DFT results

Formula; Space group; System; Method; Result; lab value
Na3H2At; I4/mmm, no. 139; +2% (001) biaxial strain, out-of-plane dimension fixed; MS-PBEl; "strain energy 3.296 meV/atom; mean in-plane normal stress in the tension-positive convention 1.069 GPa"; -
Au2ZnGa2; P-3m1, no. 164; -; r2SCAN+D3(BJ)-ATM+SOC; average DOS within approximately ±0.2 eV of the Fermi level 0.226 states/eV per atom; -
K2LaYO4; P2/m, no. 10; shear strain of +1.12% between the [010] and [001] directions; BLYP; calculated energy band gap 3.7 eV; -
MgScPt; I4mm, no. 107; -; DFT-PBEsol; "average DOS within approximately ±0.2 eV of the Fermi level 0.345 states/eV per atom; mean Fermi speed 5.036 10⁵ m/s; VRH shear modulus G 36.82 GPa; VRH-averaged elastic modulus E 96.73 GPa; elastic stiffness c11 132.4 GPa; elastic stiffness c12 93.88 GPa"; -
alpha-SrSiO3; C2/c; +3.6% biaxial strain in the (001) plane; DFT-r2SCAN; "wavenumber of the lowest-lying optical phonon at the Brillouin zone centre (negative if imaginary) 82.25 1/cm; average electronic part of the relative permittivity 2.591; n_avg (long-wavelength limit, mean over directions) 1.610"; unstrained SrSiO3 (C2/c): refractive index 1.637 (at 589 nm, greatest principal value)
LiInSSe; I212121, no. 24; uniaxial strain ε = +1.5% along [100]; DFT-r2SCAN; "strain energy 0.431 meV/atom; σ_uniaxial (tensile > 0) 0.384 GPa"; -
ZnS; R3m, no. 160; ε_biax = +4.5% in the (0001) plane; PET-OMAD-S (machine-learned potential); average volume per atom 20 Å³ per atom; unstrained ZnS (4-layer polytype, P63mc): volume 19.81 Å³/atom (diffraction)
BaMgHg2Al2; P-3m1, no. 164; -; HISS+SOC; average DOS within approximately ±0.2 eV of the Fermi level 0.328 states/eV per atom; -
MgSeO4; I-4, no. 82; -; DFT-PBEsol; "elastic stiffness c33 16.69 GPa; elastic stiffness c44 5.54 GPa; polycrystalline Poisson's ratio ν (Hill average) 0.282; isotropic aggregate VP 2.891 km/s; polycrystalline shear wave velocity 1.592 km/s; Debye temperature ΘD from the average sound velocity 200.0 K"; -
InTe; Fm-3m, no. 225; uniaxial strain ε = -1% along [111]; MS2; average volume per atom 29 Å³ per atom; unstrained InTe (Fm-3m): volume 29.22 Å³/atom (diffraction)
cubic BaMoO3; -; ε_biax = +1.2% in the (001) plane; PET-MAD-S 1.6 (machine-learned potential); "strain energy 3.716 meV/atom; mean in-plane normal stress in the tension-positive convention 3.645 GPa"; -
Hg3Zn3S2Te4; P3m1, no. 156; -; Stillinger-Weber (force field); wavenumber of the lowest-lying optical phonon at the Brillouin zone centre (negative if imaginary) 23.79 1/cm; -